Al₂GaO₁₂Tl₃Zn₃ (Cm) was studied in RPBE+U (remark: doubtful: it includes the strain energy of another functional's geometry), where its energy of mixing from ZnTlGaO4 and ZnTlAlO4 in the R3m structure equals -2.321 meV/atom.
Within r²SCAN, a neutral Nb vacancy in Ta2NbC3 (P-6m2) (36-atom cell) is found to have a density of states within about 0.4 eV of the Fermi level of 0.296 states/eV per atom.
ZrSi2-type Ge₂Hf was studied in GGA-PBEsol, where its density of states within about 0.2 eV of the Fermi level equals 0.266 states/eV per atom.
In the lab, undoped CaF2 (Fm-3m) shows a band gap of 12.0 eV. The neutral Caᵢ defect in CaF₂ (Fm3̄m) (supercell of 24 atoms) was studied in HSE06@PBE, where its computed widest gap near the Fermi level equals 8.043 eV and its computed gap between filled and empty levels equals 1.311 eV.